- KMoS2 (potassium molybdenum sulfide) (P-1): HSE03 theoretical smallest direct gap 1.292 eV
- tetragonal LaOBiS2: HSE06 theoretical smallest direct gap 1.315 eV [observed: band gap 1.0 eV (tetragonal layered, CeOBiS2 type, powder, diffuse reflectance)]
- Ag2LiScCl6 (silver lithium scandium chloride) (Fm-3m): AM05 theoretical smallest direct gap 1.666 eV
- Ga5Al2P2As5 (R3m), +3% uniaxial strain along [1-100]: r²SCAN theoretical smallest direct gap 0.824 eV
- CuAu-ordered In0.5Ga0.5P (P-4m2): PBE theoretical smallest direct gap 0.994 eV [observed: In0.5Ga0.5P (alloy, F-43m): band gap 1.9 eV (298 K, direct, disordered, lattice-matched to GaAs, spectroscopic ellipsometry)]
- alpha-trisilicon tetranitride (P31c): GLLB-SC theoretical smallest direct gap 7.705 eV [observed: optical gap 5.6 eV (powder, diffuse reflectance edge)]
- Ga6Se5S, ultrathin sheet: PBE0@PBE theoretical smallest direct gap 3.921 eV
- In2AlGaO6 (indium aluminum gallium oxide) (R3), -3% biaxial strain in the (0001) plane: mBJ theoretical smallest direct gap 4.091 eV
- SnGeSi2O8 (Pm), +2% biaxial strain in the (001) plane: PBEsol theoretical smallest direct gap 2.045 eV
- Rh2O3(II)-type gallia, +2.4% biaxial strain in the (001) plane, other dimensions held: HSE06@PBE theoretical smallest direct gap 3.635 eV [observed: unstrained Ga2O3 (β, C2/m): smallest direct gap 4.9 eV (ARPES)]
- CuSbF2Br2 (Pmn21): PBE+D3(BJ) theoretical smallest direct gap 0.936 eV
- CSi3O8 (C2): HSE06 theoretical smallest direct gap 7.860 eV
- YAl3O6 (yttrium aluminum oxide) (R-3): HSE03 theoretical smallest direct gap 6.481 eV
- CsRbGe2Cl6 (P4/mmm): r²SCAN theoretical smallest direct gap 0.742 eV
- YLuO3 (yttrium lutetium oxide) (R-3c): PBEsol theoretical smallest direct gap 2.985 eV
- As2S2Te (I41md): PBE (remark: doubtful: the gap is so narrow that the bands may be crossed or inverted) theoretical smallest direct gap 0.846 eV
- ordered Cd0.5Zn0.5S (Ima2): r²SCAN theoretical smallest direct gap 1.902 eV
- BaPbSn2O6 (barium lead tin oxide) (Pmm2): B3LYP theoretical smallest direct gap 3.250 eV
- zinc(II) oxide, +1.5% biaxial strain in the (11-20) plane: PBE theoretical smallest direct gap 0.635 eV [observed: unstrained ZnO (adamantine, P63mc): band gap 3.3 eV (300 K)]
- CuAu-I Al0.5Ga0.5As, -3% biaxial strain in the (110) plane: LDA theoretical smallest direct gap 0.716 eV
- HfZrTiO6 (hafnium zirconium titanium oxide) (P3m1): HSE06 theoretical smallest direct gap 3.495 eV
- MgScSe2I (I-4m2): HSE06 theoretical smallest direct gap 2.772 eV
- 2H-SiC (P63mc), -1.5% biaxial strain in the (0001) plane: PBE theoretical smallest direct gap 4.134 eV [observed: unstrained SiC (cubic, F-43m): smallest direct gap 6.0 eV (300 K)]
- orthorhombic perovskite barium titanium oxide: GW (G₀W₀@PBE) theoretical smallest direct gap 3.938 eV [observed: BaTiO3 (tetragonal, P4mm): smallest direct gap 3.13 eV (single crystal, 298 K, from k^2 extrapolation, optical absorption edge)]